Co1 Ni2 Pt1 Si2 (space group P4mm, No. 99) | r²SCAN (remark: doubtful: a missing or small moment may come from starting with too little spin, or none) | V/N 11.9 Å³/atom
SnGe3S2Se6 (space group Pm) | r2SCAN+D3(BJ) | heat of formation -0.25 eV atom⁻¹
Mg1 Ni1 O2 (space group P4/mmm, No. 123) | SOGGA (remark: doubtful) | V/N 8.8 Å³/atom
Fe3 Ni1 Pt2 (space group P4/mmm, No. 123) | r²SCAN | net magnetization 1.78 Bohr magnetons per atom
Cd2 Cl2 S1 (space group P-3m1, No. 164) | r2SCAN+D3(BJ) | heat of formation -1.13 eV atom⁻¹
Ca2CdZnSe2S2 (space group C2) | HSE06 | computed E_g 2.77 eV
Al1 La1 S2 (space group P2_1/m, No. 11) | PET-MAD-S 1.6+D3(BJ) (machine-learned potential) | isotropic shear modulus μ (Hill approximation) 39.18 GPa | Young's modulus E in the Hill approximation 96.19 GPa | highest Gamma-point phonon wavenumber of the calculated cell 405.9 1/cm | Hill-averaged Poisson ratio 0.227 | longitudinal sound velocity v_l (polycrystalline) 4.980 km s⁻¹ | aggregate shear-wave velocity V_S 2.958 km s⁻¹
F6 Ni1 Pt1 (space group R-3, No. 148), biaxially strained by +0.75% in the (10-10) plane | r2SCAN+rVV10 | V/N 11.6 Å³/atom; vs expt.: unstrained F6 Ni1 Pt1 (R-3): volume = 12.00 Å³/atom (diffraction)
Cs1 Hg1 Li1 S2 (space group I-4m2, No. 119) | PBEsol | m_h* (harmonic average over directions) 0.507 mₑ | isotropic shear modulus μ (Hill approximation) 16.45 GPa | Young's modulus E in the Hill approximation 41.29 GPa | single-crystal elastic constant C11 63.02 GPa | single-crystal elastic constant C12 11.12 GPa
Mg2SiO4 (space group I-42d), at 6 GPa | HSE06 | computed E_g 7.01 eV; vs expt.: Mg2SiO4 (forsterite, Pnma) at ambient pressure: band gap = 8.7 eV (300 K, normal-incidence specular reflectance)
P1 Si1 W2 (space group P4mm, No. 99) | r2SCAN+D3(BJ)-ATM | density of electronic states g(E) within roughly 0.2 eV on either side of the Fermi level 0.262 states/eV per atom | average Fermi velocity 6.718 10⁵ m/s | isotropically averaged Drude plasma energy 5.203 eV | intraband plasma energy for polarisation parallel to the basal plane 5.117 eV | unscreened plasma frequency along c 5.369 eV | orientation-averaged ρλ product 13.39 10⁻¹⁶ Ω m²
B2 Ca1 Co2 N1 (space group I4/mmm, No. 139) | HSE06 (remark: doubtful: the cell isn't fully relaxed) | density of electronic states g(E) within roughly 0.4 eV on either side of the Fermi level 0.250 states/eV per atom | spin polarisation of the electronic states near the Fermi level -26.98 % | maximum atom-resolved spin moment 1.937 Bohr magnetons
Au1 Fe4 Zr1 (space group F-43m, No. 216), biaxially strained by -0.5% in the (001) plane | PBEsol | net magnetization 1.24 Bohr magnetons per atom
Pt2 Ta1 (space group I4/mmm, No. 139) | PET-MAD-S 1.6 (machine-learned potential) | lowest zone-centre optic mode frequency (negative when imaginary) 113.0 1/cm
Li1 Rh1 S2 (space group R-3m, No. 166) | mTASK | electron effective mass m* 0.88 mₑ
wurtz-stannite Cu2ZnSiS4, +2.25% [001] uniaxial strain | r2SCAN+D3(BJ)-ATM | computed minimum direct band gap 1.728 eV; vs expt.: unstrained Cu2ZnSiS4 (wurtz-stannite, Pmn21): smallest direct gap = 3.39 eV (single crystal, E perpendicular to c, extrapolated to 0 K, piezoreflectance)